Fe₃LaBa₂O₉ (P-3m1), at 5 GPa by LDA -> net magnetization 0.62 μB/atom
ordered Ga₀.₅Al₀.₅P (P-4m2) by MACE-MPA-0 (machine-learned potential) (remark: without LO-TO splitting) -> ω_max(Γ) 416 1/cm
Ti₂HfBa₃O₉ (Cmm2) by GGA-PBEsol -> conduction-band effective mass 0.64 mₑ
3C-silicon carbide by GW (G0W0 from PBE) -> calculated E_gap 2.17 eV [expt.: band gap = 2.2 eV (3C, bulk)]
FeMgCaH₆ (F-43m), +1.5% biaxial strain in the (110) plane by GGA-PBE -> calculated direct gap Eg,dir 1.527 eV
CuAu-ordered Ga₀.₅Al₀.₅N, -3% uniaxial strain along [001], other dimensions held by GGA-PBEsol (remark: without LO-TO splitting) -> ω_max(Γ) 711 1/cm
Zintl phase sodium thallide, +2% biaxial strain in the (110) plane by PET-MAD-S 1.6 (machine-learned potential) -> strain energy per atom 2.549 meV/atom, ⟨σ∥⟩ (tension positive) 0.738 GPa
As₃N₅ (Imm2), -2.4% biaxial strain in the (100) plane by r²SCAN -> calculated direct gap Eg,dir 1.982 eV
Al₃Cu₂Ir (Fmm2), at 3 GPa by revPBE -> mean atomic volume 14.0 Å³/atom
TiMo3CN3 (P3m1), +3.38% shear strain between [1-100] and [0001] by r²SCAN -> average nearest-neighbor distance ⟨dNN⟩ 2.137 Å, minimum distance from Mo to its nearest neighbors 2.121 Å, maximum first-shell bond length around molybdenum 2.275 Å
Si₄GeC₃ (P-43m), -0.5% uniaxial strain along [111] by LAK (remark: doubtful) -> D(E) averaged from about 0.2 eV below to about 0.2 eV above EF 0.084 states/eV per atom
ZrSiO4 (P21/c) by r²SCAN -> conduction-band effective mass 1.03 mₑ
SnInCu₂Au₂ (I4mm), +2.25% shear strain between [110] and [001] by r²SCAN -> D(E) averaged from about 0.2 eV below to about 0.2 eV above EF 0.289 states/eV per atom, strain energy per atom 1.057 meV/atom, τ_shear 0.838 GPa
SnNb₂HfO₈ (P-4m2) by GGA-PBE -> mean atomic volume 11.7 Å³/atom
Ru₃MoZr₂Si₃ (Amm2) by AM05 -> calculated E_gap 0.00 eV
W3MoS3Se5 (P3m1), -1% uniaxial strain along [11-20] by HSE06@PBE -> calculated E_gap 0.83 eV
hcp Mn (P63/mmc) by GGA-PBE -> total density of states (TDOS) at EF 1.361 states/eV per atom, average Fermi velocity 3.308 10⁵ m/s
SnCd₄SeTe₄ (R3m) by PET-OMAD-S (machine-learned potential) (remark: without LO-TO splitting) -> ω_max(Γ) 140 1/cm
Sn₄S₂SeTe, sheet, on the lattice of Ge4S2SeTe by GGA-PBE (remark: doubtful) -> electron affinity χ 3.32 eV
rhombohedral barium titanate, +1.5% biaxial strain in the (0001) plane by GW (G0W0 from PBE) -> calculated direct gap Eg,dir 4.391 eV [expt.: unstrained BaTiO3 (tetragonal, P4mm): smallest direct gap = 3.13 eV (single crystal, 298 K, from k^2 extrapolation, optical absorption edge)]
ordered Al₀.₅Ga₁.₅O₃ (Cm) by GGA-PBE (remark: doubtful: it includes the strain energy of another functional's geometry) -> ΔEf -2.07 eV atom⁻¹
α-titanium nitride bromide, -4.5% uniaxial strain along [001] by MACE-MPA-0+D3(BJ) (machine-learned potential) -> strain energy per atom 5.752 meV/atom, σ (uniaxial, tension positive) -2.564 GPa
MgHfOs2C4 (P4mm) by GGA-PBE (remark: doubtful) -> mean distance between the Hf site and its first-shell neighbors 2.089 Å
CuAl (P-6m2), -1% uniaxial strain along [1-100] by r²SCAN -> mean atomic volume 13.2 Å³/atom [expt.: unstrained CuAl (C2/m): volume = 14.03 Å³/atom (diffraction)]
Zn₃Ni₁₀Si₃ (Amm2), -0.75% biaxial strain in the (010) plane by MACE-MPA-0 (machine-learned potential) -> strain energy per atom 0.492 meV/atom, ⟨σ∥⟩ (tension positive) -0.927 GPa
rock-salt lanthanum monotelluride (Fm-3m) by GGA-PBE (remark: without LO-TO splitting) -> ω_max(Γ) 146 1/cm
MgAgBO₃ (C2/c), on the lattice of NaMgBO3 by GGA-PBEsol -> conduction-band effective mass 0.35 mₑ
Ta2NbN3 (P-62m), -1.5% biaxial strain in the (0001) plane by GGA-PBEsol -> mean atomic volume 10.4 Å³/atom
LuYCl₆ (C2) by rev-vdW-DF2 (remark: doubtful: the cell may not be fully relaxed) -> calculated E_gap 4.43 eV
fluorite-type cobalt disilicide (Fm-3m), -1.5% biaxial strain in the (001) plane by PET-OMAD-S (machine-learned potential) (remark: without LO-TO splitting) -> ω_max(Γ) 349 1/cm
SnInAu₄ (R3) by PET-OMAD-S (machine-learned potential) -> mean atomic volume 19.5 Å³/atom
D022 Pd₃Nb, +1.6% biaxial strain in the (100) plane by AM05 -> D(E) averaged from about 0.2 eV below to about 0.2 eV above EF 0.474 states/eV per atom, average Fermi velocity 4.515 10⁵ m/s